We ran PBE on ordered Si<sub>0.5</sub>Ge<sub>0.5</sub> (#225) (in the unit cell of SiSn) and found that its DOS at the Fermi level is 0.578 states/eV per atom.

When B2 RhAl (#221) (pressure: 15 GPa) is calculated with rSCAN, the atomic volume is 12.5 Å³/atom.

When hexagonal La2O2S (P-3m1) (+1.5% biaxial strain in the (0001) plane) is calculated with RPBE, the softest optical mode frequency at q = 0 (negative if unstable) is 96.43 cm-1.

We ran rev-vdW-DF2 on AsFeO<sub>2</sub>S (#25) and found that its E<sub>f</sub> is -0.53 eV/atom.

We ran LDA on CdZnTe2 (R3m) (+1% biaxial strain in the (0001) plane) and found that its atomic volume is 30.8 Å³/atom.

We ran LDA on BaSrTe<sub>2</sub>O<sub>6</sub> (#6) (+2% (001) biaxial strain) and found that its first-shell O bond distance (max.) is 1.908 Å and its perpendicular strain ε<sub>⊥</sub> along the (001) normal is -1.419 %.

We ran GW (G0W0 from PBE) on PbGeSSe (#26) (-0.5% (010) biaxial strain) and found that its theoretical band gap E<sub>g</sub> is 0.89 eV.

We ran PBEsol on PtCo2Ni (P3m1) (-2.4% uniaxial strain along [1-100]) and found that its net spin moment is 1.09 μB per atom.

We ran PBE on IrO2 (P42/mnm) (-2.4% uniaxial strain along [100]) and found that its atomic volume is 10.9 Å³/atom. Experiment gives unstrained IrO2 (P42/mnm) a volume of 10.68 Å³/atom (diffraction).

When Fe<sub>2</sub>Ni (#63) is calculated with MEAM (force field) (remark: doubtful: it relaxed to a cell whose proportions differ from the given one's by over 8%), the polycrystalline shear modulus in the Voigt-Reuss-Hill approximation is 48.42 GPa, the Hill-averaged Young's modulus is 132.8 GPa, the Γ-point frequency of the computational cell's topmost phonon branch is 262.5 cm-1, the energy relative to the I4/mmm ordering is 15.28 meV/atom, the VRH Poisson's ratio is 0.371 and the polycrystalline longitudinal sound velocity is 5.408 km s⁻¹.

When ordered Hf<sub>0.5</sub>Zr<sub>0.5</sub>O<sub>2</sub> (#14) is calculated with PBEsol, the polycrystalline shear modulus in the Voigt-Reuss-Hill approximation is 98.72 GPa, the Hill-averaged Young's modulus is 257.0 GPa, the energy relative to the Pmmn phase is 30.71 meV/atom, the VRH Poisson's ratio is 0.302 and the polycrystalline longitudinal sound velocity is 6.885 km s⁻¹.

When BaHgF<sub>4</sub> (#166) is calculated with PBEsol, the E<sub>f</sub> is -2.60 eV/atom.

When ordered Cu<sub>2</sub>Sb<sub>0.25</sub>As<sub>0.75</sub> (#38) is calculated with MACE-MPA-0 (machine-learned potential), the E<sub>f</sub> is 0.03 eV/atom.

When La3FeAl2O9 (P4/mmm) (+2% biaxial strain in the (110) plane, other dimensions held) is calculated with SevenNet-0 (machine-learned potential), the energy difference ΔE with respect to the unstrained lattice is 11.67 meV/atom and the average in-plane stress (σ<sub>xx</sub> + σ<sub>yy</sub>)/2 (tensile > 0) is 7.814 GPa.

We ran PBE on IrNi<sub>3</sub>Si<sub>2</sub> (#164) and found that its density of states within about 0.2 eV of the Fermi energy is 0.408 states/eV per atom.

When ZnGeAs2 (R3m) (+5.4% shear strain between [1-100] and [0001]) is calculated with PET-OMAD-S (machine-learned potential), the energy difference ΔE with respect to the unstrained lattice is 5.082 meV/atom and the shear stress τ is 1.301 GPa.

We ran MACE-MPA-0+D3(BJ) (machine-learned potential) on Mn<sub>5</sub>SbO<sub>12</sub> (#12) (+3.6% (001) biaxial strain) and found that its atomic volume is 12.6 Å³/atom.

We ran PBE on Ta4WTiC6 (P3m1) and found that its atomic volume is 10.9 Å³/atom.

When Al<sub>4</sub>P<sub>2</sub>AsSb (#25) (-2% uniaxial deformation along [010]) is calculated with GFN1-xTB (tight binding), the energy difference ΔE with respect to the unstrained lattice is 2.578 meV/atom and the uniaxial normal stress (compression negative) is -1.867 GPa.

When CuMnO<sub>2</sub> (#2) (+3% uniaxial deformation along [001], cell otherwise fixed) is calculated with PBE, the mean distance to the closest neighbouring atom is 1.897 Å, the minimum first-shell distance around Cu is 1.883 Å and the first-shell Cu bond distance (max.) is 1.883 Å.

We ran LDA on rutile-type ZrO<sub>2</sub> and found that its theoretical lowest direct band-gap energy E<sub>dir</sub> is 3.660 eV. Experimentally, ZrO2 (monoclinic, P21/c) has a smallest direct gap of 5.3 eV (electron energy loss spectroscopy).

When RbLaSn<sub>2</sub>S<sub>6</sub> (#123) is calculated with PBEsol, the atomic volume is 24.6 Å³/atom.

We ran MACE-MPA-0 (machine-learned potential) on InGaAlP<sub>3</sub> (#8) (+0.8% (100) biaxial strain) and found that its energy difference ΔE with respect to the unstrained lattice is 1.429 meV/atom and its average in-plane stress (σ<sub>xx</sub> + σ<sub>yy</sub>)/2 (tensile > 0) is 1.256 GPa.

When rhombohedral SbI3 (R-3) is calculated with PET-OMat-S+D3(BJ) (machine-learned potential), the atomic volume is 40.4 Å³/atom. As measured, it has a volume of 42.20 Å³/atom (diffraction).